First-principles data

## rock-salt scandium monosulfide, +2.4% uniaxial strain along [001], other dimensions held
LDA results
density of electronic states g(E) within roughly 0.2 eV on either side of the Fermi level: 0.532 states/eV per atom
average band velocity magnitude at E_F: 7.104 10⁵ m/s

## zinc-blende silicon carbide, +1.5% uniaxial strain along [111]
PBEsol on HSE06 bands with spin–orbit coupling results
isotropic average of the electron mobility at T = 300 K: 1930 cm²/Vs
electron mobility parallel to the applied stress at 300 K: 2007 cm²/Vs
mean transverse electron mobility (⊥ to the loading axis, 300 K): 1892 cm²/Vs
one-third of the trace of the hole mobility tensor at 300 K: 234.1 cm²/Vs
μ_p (∥ stress, 300 K): 80.01 cm²/Vs
300 K mobility of holes averaged over directions perpendicular to the stress: 311.2 cm²/Vs
expt.: unstrained SiC (3C, F-43m): electron mobility 1000 cm²/(V s) (low field), hole mobility 40 cm²/(V s) (300 K, maximum)

## wurtzite zinc sulfide, -1% biaxial strain in the (11-20) plane
PBEsol on HSE06 bands with spin–orbit coupling results
isotropic average of the electron mobility at T = 300 K: 463.9 cm²/Vs
mean electron mobility in the plane of strain at 300 K: 461.4 cm²/Vs
cross-plane electron mobility (normal to the strained plane, 300 K): 468.8 cm²/Vs
one-third of the trace of the hole mobility tensor at 300 K: 53.57 cm²/Vs
average hole drift mobility in the plane of strain at 300 K: 61.57 cm²/Vs
hole mobility perpendicular to the strained plane at 300 K: 37.56 cm²/Vs
expt.: unstrained ZnS (phase not stated): electron mobility 180 cm²/(V s) (298 K), hole mobility 10 cm²/(V s) (300 K, high purity)

## BaPt2 (Fd-3m)
rev-vdW-DF2 results
density of electronic states g(E) within roughly 0.2 eV on either side of the Fermi level: 0.619 states/eV per atom

## NbCu (P63/mmc)
PBEsol results
remark: doubtful
density of electronic states g(E) within roughly 0.2 eV on either side of the Fermi level: 0.610 states/eV per atom
average band velocity magnitude at E_F: 2.825 10⁵ m/s

## dolomite CaMgC2O6 (R-3)
PBEsol results
theoretical energy gap: 5.03 eV

## copper (Fm-3m), -1.5% biaxial strain in the (001) plane
r2SCAN results
density of electronic states g(E) within roughly 0.2 eV on either side of the Fermi level: 0.283 states/eV per atom
average band velocity magnitude at E_F: 11.44 10⁵ m/s
direction-averaged Drude plasma frequency: 9.321 eV
intraband plasma energy for polarisation parallel to the basal plane: 9.310 eV
free-carrier plasma energy in the c direction: 9.343 eV
(ρλ)_avg over directions: 6.504 10⁻¹⁶ Ω m²
expt.: unstrained Cu (Fm-3m): plasma energy 8.4 eV (300 K, infrared Drude fit), plasma energy 8.9 eV, plasma energy 9.04 eV (unscreened Drude value)

## YSeH (P-6m2), +2.4% uniaxial strain along [11-20], other dimensions held
optB86b-vdW results
energy relative to the unstrained structure: 4.834 meV/atom
uniaxial normal stress (compression negative): 3.931 GPa

## lead (Fm-3m)
PBEsol results
VRH shear modulus G: 12.13 GPa
isotropic Young's modulus in the Voigt–Reuss–Hill (VRH) scheme: 33.49 GPa
elastic stiffness constant C11: 54.68 GPa
elastic stiffness constant C12: 42.77 GPa
elastic stiffness constant C44: 19.45 GPa
ν_VRH: 0.381
expt.: shear modulus 5.5 GPa (typical value), Young's modulus 16 GPa (thin rod), C11 49.5 GPa (at room temperature, on a single crystal), C12 39.2 GPa (single crystal, 293 K, ultrasonic), C44 14 GPa (fcc, single crystal), Poisson's ratio 0.45 (fcc)

## ordered Cd0.5Zn0.5S (P-4m2), +2.4% biaxial strain in the (001) plane
RPBE results
theoretical lowest direct bandgap: 1.410 eV

## zinc selenide (F-43m), on the lattice of ZnS
HSE06@PBE results
theoretical lowest direct bandgap: 3.146 eV
expt.: unstrained ZnSe (wurtzite, P63mc): band gap 2.8 eV (300 K, direct)

## Sr2ZnN2 (I4/mmm), on the lattice of Ca2ZnN2
PBEsol results
orientationally averaged effective hole mass (harmonic average): 0.581 m₀

## Ca3CdO4 (Pm-3m)
PBEsol results
compression modulus: 121 GPa

## fcc aluminum, +0.75% biaxial strain in the (001) plane
PBEsol results
remark: doubtful: the k-mesh, or the interpolation on it, may be too coarse
energy relative to the unstrained structure: 1.350 meV/atom
half-trace of the in-plane stress tensor (compression negative): 1.547 GPa

## CsBr2F (P4/mmm), +3% biaxial strain in the (001) plane
PBEsol results
volume per atom: 34.3 A^3/atom

## RbLiO (P4/nmm)
PBEsol0 results
theoretical energy gap: 2.97 eV

## B2 YZn (Pm-3m)
r2SCAN results
remark: doubtful
density of electronic states g(E) within roughly 0.4 eV on either side of the Fermi level: 0.784 states/eV per atom

## ZrSiC2 (R3m)
SCAN results
theoretical energy gap: 1.28 eV

## Ga2AlN3 (I-4m2)
r2SCAN results
volume per atom: 11.1 A^3/atom

## TaWTiRu (F-43m), on the lattice of TaWMoRu
r2SCAN results
Debye temperature from elastic constants: 315.6 K

## TiSiC2 (R3m)
PET-OMat-S (machine-learned potential) results
remark: without LO-TO splitting
highest optical phonon frequency at Γ: 733 cm-1

## TaV (Pm-3m)
PBEsol results
aggregate compressional wave velocity V_P: 4.634 km/s
transverse acoustic velocity v_T in polycrystalline form: 2.017 km/s
Debye temperature from elastic constants: 272.8 K
expt.: Ta0.5V0.5 (alloy, Im-3m): Debye temperature 273 K (calorimetric, low-temperature specific heat)

## ordered Cd0.5Zn0.5Se (P-4m2), at 2 GPa
PBEsol results
lowest Γ-point phonon frequency excluding acoustic modes (imaginary reported as negative): 46.71 cm-1
isotropic average of the lattice thermal conductivity tensor at 300 K: 6.388 W/(m·K)
lattice thermal conductivity perpendicular to the c axis at 300 K: 6.550 W/(m·K)
c-axis lattice thermal conductivity at 300 K: 6.064 W/(m·K)
orientation-averaged phonon thermal conductivity at 300 K for isotopically pure material: 6.529 W/(m·K)

## orthorhombic SiS2 (Ibam), -1.2% biaxial strain in the (100) plane
PBE+D3(BJ) results
longest center-to-vertex distance in the S coordination polyhedron: 2.137 angstrom
strain component in the direction normal to (100): 0.775 %